DFT-HSE06 predicts that Au1 O2 Pt1 (space group P2/m) (-2% axial strain in the [001] direction) has a density of states within about 0.2 eV of the Fermi level of 0.089 states/eV per atom.

OFR2 predicts that Zr12AlGaO2 (space group R-3) (+1.5% biaxial strain in the (0001) plane) has a density of states within about 0.4 eV of the Fermi level of 0.878 states/eV per atom.

DFT-PBEsol gives Ir1 Ta2 (space group I4/mmm) a volume of 17 Å³ per atom.

In experiments on unstrained K2MnS2 (Ibam), the volume is 27.06 Å³/atom (diffraction). DFT-r2SCAN gives K2MnS2 (space group Ibam) (+0.75% uniaxial strain along [100]) a volume of 27 Å³ per atom.

DFT-r2SCAN predicts that Au2 Cd1 Si1 Te4 (space group I-42m) has a bulk modulus of 52 GPa.

DFT-PBEsol gives BaIrGa2 (space group Cmcm) a volume of 23 Å³ per atom.

vdW-DF-C09 gives Ga2 Ge2 S5 (space group P-3m1) a formation energy of -0.7 eV per atom.

DFT-PBEsol gives C4 Hf1 N1 Zr7 (space group R3m) an elastic constant C33 of 291.6 GPa, an elastic constant C44 of 84.42 GPa, a Poisson's ratio (Hill average) of 0.242, a longitudinal speed of sound in a polycrystal of 6.452 km/s, a transverse speed of sound in a polycrystal of 3.762 km/s and an elastic Debye temperature of 500.3 K.

DFT-PBEsol predicts that MnRu5Co6 (space group Cmmm) has a density of 10.97 g/cm³, a mean distance to the nearest neighbour of 2.520 Å, a lattice constant a of 3.579 Å, a lattice constant b of 10.76 Å, a lattice constant c of 7.180 Å and a mean distance from the Ru site to its 12 nearest neighbours of 2.538 Å.

DFT-PBEsol predicts that Nb5V2 (space group I4/mmm) (remark: doubtful: the average over energy may be far from the value at the Fermi level itself, and can even change the other way) has a density of states within about 0.2 eV of the Fermi level of 1.507 states/eV per atom.

DFT-r2SCAN gives Br6 Ga1 K1 (space group P1) (-3% axial strain in the [001] direction) a lattice constant a of 6.425 Å, a lattice constant b of 6.764 Å, a lattice constant c of 7.149 Å, a density of 3.236 g/cm³, a mean distance to the nearest neighbour of 2.490 Å and a shortest distance from K to its first shell of neighbours of 3.396 Å.

DFT-r2SCAN gives full-Heusler ZrCo2Ga an elastic constant C12 of 126.0 GPa, an elastic constant C44 of 90.61 GPa, a largest spin moment on one atom of 0.774 μB, a Poisson's ratio (Hill average) of 0.296, a longitudinal speed of sound in a polycrystal of 5.733 km/s and a transverse speed of sound in a polycrystal of 3.083 km/s.

r2SCAN+D3(BJ) predicts that C7H5BrS2 (space group P21) (remark: doubtful) has a mean electron effective mass of 3.40 electron masses.

optB86b-vdW+U+SOC predicts that uranium nitride chloride (space group P4/nmm) (+2% axial strain in the [001] direction) has a largest spin moment on one atom of 1.498 μB and a largest orbital moment on one atom, in size of 1.510 μB.

MACE-MPA-0 (machine-learned potential) predicts that Au2 Bi1 Sr2 (space group Immm) (remark: doubtful: it relaxed to a cell whose proportions differ from the given one's by over 8%) has a bulk modulus of 38 GPa.

DFT-r2SCAN gives TiPdS2 (space group P-6m2) a density of states within about 0.2 eV of the Fermi level of 0.874 states/eV per atom, a mean Fermi velocity of 2.273 10⁵ m/s, a shear modulus (Hill average) of 33.84 GPa, a Young's modulus (Hill average) of 90.93 GPa, an elastic constant C11 of 122.0 GPa and an elastic constant C12 of 50.92 GPa.